{"formula": "titanium orthosilicate (TiSiO4)", "sg": "Cmmm, No. 65", "case": "+3% equibiaxial strain in (001), other strain components zero", "xc": "rigid-ion Morse (force field)", "total energy per atom referenced to zero strain [meV atom⁻¹]": 27.10, "mean in-plane stress σ∥ (positive = tensile) [GPa]": 13.92}
{"formula": "SnC3", "sg": "P-4m2", "xc": "GW (G0W0@PBE)", "calculated band gap [eV]": 0.69}
{"formula": "cubic strontium titanate", "case": "at 4 GPa", "xc": "r2SCAN", "remark": "without LO-TO splitting", "top zone-centre optical mode [cm^-1]": 569, "observed": "SrTiO3 (cubic perovskite, Pm-3m) at ambient pressure: highest zone-centre phonon 544 cm⁻¹ (single crystal, 300 K, infrared ellipsometry)"}
{"formula": "TaMo3S6Se2", "sg": "Pm, No. 6", "xc": "LDA", "remark": "doubtful", "density of states within about 0.4 eV of the Fermi energy [states/eV per atom]": 0.251}
{"formula": "rock-salt CsCl", "sg": "Fm-3m", "xc": "LDA", "calculated band gap [eV]": 4.75, "observed": "CsCl (Pm-3m): band gap 8.3 eV"}
{"formula": "ZrCoBi", "sg": "F-43m", "case": "+1.5% biaxial strain in the (110) plane", "xc": "CHGNet 0.3.0 (machine-learned potential)", "total energy per atom referenced to zero strain [meV atom⁻¹]": 2.042, "mean in-plane stress σ∥ (positive = tensile) [GPa]": 0.974}
{"formula": "AuGaSTe", "sg": "Aem2, No. 39", "xc": "PBE", "density of states within about 0.4 eV of the Fermi energy [states/eV per atom]": 0.130}
{"formula": "ScInNb2S4Se4", "case": "sheet, +1% biaxial strain in its plane", "xc": "PBEsol", "density of states within about 0.2 eV of the Fermi energy [states/eV per atom]": 0.173}
{"formula": "boron phosphide (BP)", "sg": "P-6m2, No. 187", "xc": "rev-vdW-DF2", "softest optical mode frequency at q = 0 (negative if unstable) [cm^-1]": 40.80}
{"formula": "strontium hafnium titanium oxide Sr2HfTiO6", "sg": "P4/m, No. 83", "xc": "r2SCAN", "hole conductivity effective mass (directional harmonic mean) [m0]": 1.251}
{"formula": "MgZnNBr", "sg": "R3m, No. 160", "xc": "RPBE+D3", "calculated Eg (direct) [eV]": 1.059}
{"formula": "scandium indium nitride ScInN2", "sg": "R-3m, No. 166", "case": "under uniaxial strain of +1.5% in the [0001] direction", "xc": "r2SCAN", "CBM effective mass [m0]": 0.71}
{"formula": "Ga3AlAs3Sb", "sg": "Cm, No. 8", "case": "under uniaxial strain of -0.8% in the [001] direction", "xc": "r2SCAN", "a [angstrom]": 13.60, "length of lattice vector b [angstrom]": 4.104, "lattice constant c [angstrom]": 7.034, "density ρ [g/cc]": 5.006, "nearest-neighbor distance averaged over all atoms [angstrom]": 2.471, "minimum first-shell coordination distance d_min of As [angstrom]": 2.428}
{"formula": "GeGa2Te4", "sg": "R-3m, No. 166", "xc": "rev-vdW-DF2", "cell volume per atom [Å^3/atom]": 27.1}
{"formula": "LaYH2O4", "sg": "Pm", "xc": "r2SCAN", "calculated Eg (direct) [eV]": 4.636}
{"formula": "Hf5Nb3N8", "sg": "P2/m", "case": "-0.5% uniaxial strain along [100]", "xc": "PET-OMAD-S (machine-learned potential)", "total energy per atom referenced to zero strain [meV atom⁻¹]": 0.271, "uniaxial stress σ (positive in tension) [GPa]": -1.569}
{"formula": "SrCdAsI", "sg": "Pmm2, No. 25", "xc": "revPBE", "remark": "doubtful", "hole conductivity effective mass (directional harmonic mean) [m0]": 2.313}
{"formula": "HgZnSiSe2S2", "sg": "P-4, No. 81", "xc": "PBE0", "calculated Eg (direct) [eV]": 3.103}
{"formula": "zircon-type cerium vanadate", "xc": "PBE", "maximum spin magnetic moment on a single atom [μB]": 0.772}
{"formula": "SbVSe4", "sg": "P-6m2", "case": "+1% biaxial strain in the (11-20) plane", "xc": "LDA", "density of states within about 0.2 eV of the Fermi energy [states/eV per atom]": 0.447, "DOS spin polarization near EF [%]": -25.87, "maximum spin magnetic moment on a single atom [μB]": 1.147}
{"formula": "zirconium oxide Zr3O", "sg": "P6_322, No. 182", "xc": "PBEsol", "a [angstrom]": 5.587, "lattice constant c [angstrom]": 5.159, "density ρ [g/cc]": 6.900, "nearest-neighbor distance averaged over all atoms [angstrom]": 2.251, "minimum first-shell coordination distance d_min of Zr [angstrom]": 2.251, "longest Zr bond length in the first coordination shell [angstrom]": 2.251, "observed": "Zr3O (P6322): a = 5.617, c = 5.185 Å (powder, doped, neutron diffraction)"}
{"formula": "PbMgSSe", "sg": "R3m, No. 160", "case": "at 6 GPa", "xc": "r²SCAN+rVV10", "cell volume per atom [Å^3/atom]": 24.4}
{"formula": "Sc4AlN5", "sg": "C2/m", "xc": "PBE", "calculated band gap [eV]": 0.18}
{"formula": "strontium holmium manganese oxide Sr2HoMn3O7", "sg": "Pmmm, No. 47", "xc": "PBE+U", "cell volume per atom [Å^3/atom]": 13.8}